Calculated properties

tetragonal FeAsO4 (ferric arsenate) (#109) was studied in HISS (remark: doubtful: the run may have ended in a false, metastable or unconverged electronic or spin state), where its net moment equals 0.17 μB per atom.

Within LDA (VWN), tetragonal MnFeAl2 (#123) (biaxial ε_∥ = +2%, (100) plane) is found to have a net moment of 0.58 μB per atom. Measurements on unstrained MnFeAl2 (alloy, Pm-3m) find a saturation moment per atom of 0.44 μB (2 K, SQUID).

Within DFT-PBEsol, hexagonal Fe3Ni3Sb2As (#174) (remark: not the ground state) is found to have a net moment of 0.74 μB per atom.

Within hybrid DFT (HSE06), D019 WCo3 (#194) (uniaxial strain ∥ [0001]: -1%) is found to have a net moment of 0.63 μB per atom.

Ni3In (Pm-3m) (+1% uniaxial strain along [110]) was studied in DFT (LDA), where its net moment equals 0.15 μB per atom.

tetragonal TiIrAg2 (#123) was studied in DFT-PBEsol, where its net moment equals 0.16 μB per atom.

tetragonal TiRhAl2 (#139) (at 4.5 GPa) was studied in DFT (LDA), where its net moment equals 0.32 μB per atom.

cubic Ti3InO (#221) was studied in DFT (r2SCAN), where its net moment equals 0.58 μB per atom.

monoclinic K2CoF2Br2 (#12) (biaxially strained by +2% in the (001) plane, cell otherwise fixed) was studied in DFT-PBEsol, where its net moment equals 0.43 μB per atom.

Within optB88-vdW, hexagonal TiCd2 (#191) is found to have a net moment of 0.00 μB per atom.

CdMnP (P4/nmm) was studied in r2SCAN+rVV10, where its net moment equals 1.28 μB per atom.

Within optB86b-vdW+SOC, cubic MnRu2As (#225) is found to have a net moment of 0.98 μB per atom.

hexagonal MnAu5 (#189) (under +4.5% shear between [0001] and [1-100]) was studied in DFT (r2SCAN), where its net moment equals 0.75 μB per atom.

cubic VPt (#221) was studied in DFT (r2SCAN), where its net moment equals 1.34 μB per atom.

BaGd2O3 (C2/m) was studied in PBEsol+U+SOC, where its net moment equals 0.00 μB per atom.

Within vdW-DF2, PdNi8 (I4/mmm) is found to have a net moment of 0.60 μB per atom.

hexagonal InFeO3 (P63/mmc) (at 3 GPa) was studied in DFT (LDA) (remark: not the ground state), where its net moment equals 0.51 μB per atom.

tetragonal Mn4Fe2GeSi (#115) was studied in DFT-PBEsol (remark: doubtful), where its net moment equals 0.51 μB per atom.

Within TASK, trigonal Re3S3Se2Te (#156) is found to have a net moment of 0.31 μB per atom.

Within DFT (LDA), tetragonal CoAlGe (#129) (biaxially strained by +2% in the (110) plane, cell otherwise fixed) is found to have a net moment of 0.14 μB per atom.

Within N12, tetragonal VMnAs (#129) is found to have a net moment of 0.00 μB per atom.

Within DFT (LDA), Ni5Al (Cmmm) (-4.5% uniaxial strain along [001]) is found to have a net moment of 0.19 μB per atom.

Within LAK, monoclinic Li3CrMo2O6 (#12) (remark: not the ground state; doubtful) is found to have a net moment of 0.08 μB per atom.

Within PBEsol+SOC, trigonal VMoSSe3 (#156) (at the lattice parameters of NbMoSSe3) is found to have a net moment of 0.15 μB per atom.

Within HISS, orthorhombic LaEuPd6Au4 (#71) is found to have a net moment of 0.58 μB per atom.

rhombohedral Fe2BiNbO6 (#146) was studied in N12-SX, where its net moment equals 0.80 μB per atom.

Within DFT-PBEsol, MnCu2Al Heusler alloy (Fm-3m) is found to have a net moment of 0.86 μB per atom. Experimentally, it has a saturation moment per atom of 1 μB (Heusler).

monoclinic Mn10PbSi (#12) was studied in DFT-PBEsol (remark: doubtful), where its net moment equals 0.52 μB per atom.

La2InFeO6 (R-3) was studied in DFT (LDA) (remark: not the ground state), where its net moment equals 0.50 μB per atom.

Within DFT (r2SCAN), NiZrF6 (R-3m) (on the lattice of PdZrF6) (remark: doubtful: it relaxed to a cell whose proportions differ from the given one's by over 8%) is found to have a net moment of 0.25 μB per atom.

Within r2SCAN+rVV10, orthorhombic Sc3ZrTi2Co6 (#65) (remark: doubtful) is found to have a net moment of 0.29 μB per atom.

Within PBEsol+U, GdCuMnGe2 (I-4m2) (-2.4% biaxial strain in the (100) plane) is found to have a net moment of 2.04 μB per atom.